Simulation summary

When MnAg3Pt5 (Imm2) is calculated with DFT (r2SCAN) (remark: doubtful: it includes the strain energy of another functional's geometry), the formation energy per atom is -0.12 eV/atom. We ran DFT-PBEsol on Ba3IrO7 (P4/mbm) and found that its formation energy per atom is -1.87 eV/atom. When CoCuSnBi (P3m1) is calculated with r²SCAN+rVV10, the formation energy per atom is 0.15 eV/atom. We ran DFT-PBEsol on SrY3Pd4 (Cm) (remark: doubtful: it relaxed to a cell whose proportions differ from the given one's by over 8%) and found that its formation energy per atom is -0.76 eV/atom. We ran PET-OMat-S (machine-learned potential) on Mg2MnGaN4 (Pmn21) and found that its formation energy per atom is -0.53 eV/atom. We ran hybrid DFT (HSE06) on D022 WNi3 (remark: doubtful: it includes the strain energy of another functional's geometry) and found that its formation energy per atom is 0.08 eV/atom. When IrNiSe4 (C2/m) is calculated with HSE06+D3(BJ) (remark: doubtful: it includes the strain energy of another functional's geometry), the formation energy per atom is -0.36 eV/atom. When Rh2Ag2Cu10TaAl (Fmm2) is calculated with optB88-vdW (remark: doubtful: it includes the strain energy of another functional's geometry), the formation energy per atom is 0.09 eV/atom. When a sheet of In2Sb4Te9 (Cm) (1 layer) is calculated with rev-vdW-DF2, the formation energy per atom is -0.09 eV/atom. When alpha-magnesium silver antimonide is calculated with hybrid DFT (HSE06), the formation energy per atom is -0.30 eV/atom. We ran DFT (r2SCAN) on Cs8K2Cu2O4TeS (I4/mmm) and found that its formation energy per atom is -1.18 eV/atom. We ran r²SCAN+D3(BJ)-ATM on cadmium metagermanate perovskite (Pnma) and found that its formation energy per atom is -1.60 eV/atom. We ran hybrid DFT (HSE06) on CsBF4 (Pnma) (remark: doubtful: it includes the strain energy of another functional's geometry) and found that its formation energy per atom is -3.17 eV/atom. Experiment gives CsBF4 (Pnma) a formation enthalpy of -1888 kJ/mol, or -3.261 eV/atom (298.15 K, National Bureau of Standards critical evaluation of thermochemical measurements). We ran rev-vdW-DF2 on La3RhAl3Sn2 (P-62m) (remark: doubtful: it includes the strain energy of another functional's geometry) and found that its formation energy per atom is -0.70 eV/atom. We ran SevenNet-0 (machine-learned potential) on MgVN2 (R-3m) and found that its formation energy per atom is -1.00 eV/atom. We ran DFT-PBEsol on ordered In0.125Ga0.375Al0.5Sb (C2) and found that its formation energy per atom is -0.10 eV/atom. We ran r²SCAN+rVV10 on YNi2CuGa4 (R-3m) and found that its formation energy per atom is -0.43 eV/atom. When Mg2VO4 (Fd-3m) is calculated with DFT (r2SCAN), the formation energy per atom is -2.81 eV/atom. When La4SbN2 (Cmcm) is calculated with DFT (r2SCAN), the formation energy per atom is -1.26 eV/atom. We ran PET-MAD-S 1.6 (machine-learned potential) on Na2AgTl3S6 (C2/m) and found that its formation energy per atom is -0.55 eV/atom. When Ti2Pt2CoCu3 (Pm) is calculated with DFT (r2SCAN), the formation energy per atom is -0.43 eV/atom. We ran r²SCAN+D3(BJ) on a freestanding sheet of ordered AgBr0.5Cl1.5 (Pm) (1 layer thick) and found that its formation energy per atom is -0.44 eV/atom. We ran PET-OMAD-S (machine-learned potential) on Zr8Ga4B3C (R-3m) and found that its formation energy per atom is -0.58 eV/atom. When ordered In1.5Ga0.5AlN2P (C2) is calculated with SevenNet-l3i5 (machine-learned potential), the formation energy per atom is -0.26 eV/atom.